## YGaSb2 (P3m1, #156)
PBE0 results
calculated bandgap: 1.2 eV

## Nb2VRe (P2/m), +2% uniaxial strain along [010]
r²SCAN+rVV10 results
density of states N(E) averaged over approximately E_F ± 0.2 eV: 0.758 states/eV per atom
Fermi-surface average of v_F: 4.922 10⁵ m/s

## Sn2GeC (P3m1, #156)
PET-MAD-S 1.6 (machine-learned potential) results
remark: without LO-TO splitting
highest Γ-point phonon frequency: 584 cm⁻¹

## rhombohedral germanium monoselenide
GGA-PBE results
VRH shear modulus G: 24.69 GPa
Young's modulus (Voigt–Reuss–Hill average): 60.32 GPa
second-order elastic constant C11: 97.83 GPa
second-order elastic constant C12: 24.26 GPa
second-order elastic constant C13: 21.49 GPa

## Na3As (trisodium arsenide) (P6_3/mmc, #194)
PET-OMAD-S (machine-learned potential) results
V/N: 25 A^3/atom
measured: volume 25.17 Å³/atom (diffraction)

## Ni11CdO16 (P-4m2)
PBE+U results
V/N: 10 A^3/atom

## Ni8PI (P-4, #81)
GGA-PBE results
crystallographic density D_x: 8.246 g cm⁻³
average nearest-neighbour interatomic distance: 2.223 Å
unit cell dimension a: 4.819 Å
cell length c: 5.439 Å
avg. 1NN shell distance (Ni site): 2.196 Å

## VTiO4 (I-4m2, #119)
GGA-PBE results
formation energy: -2.7 eV/atom

## InAg2Au (P3m1, #156), biaxial ε_∥ = +2.4%, (11-20) plane
GGA-PBE results
calculated bandgap: 0.0 eV

## In3Co4Au (P-6m2, #187), at a pressure of 7.5 GPa
MACE-MPA-0 (machine-learned potential) results
V/N: 16 A^3/atom

## Al3InO6 (R3, #146)
r²SCAN results
V/N: 9 A^3/atom

## VNaO2 (C2/m, #12)
r²SCAN results
remark: doubtful: it includes the strain energy of another functional's geometry
formation energy: -2.4 eV/atom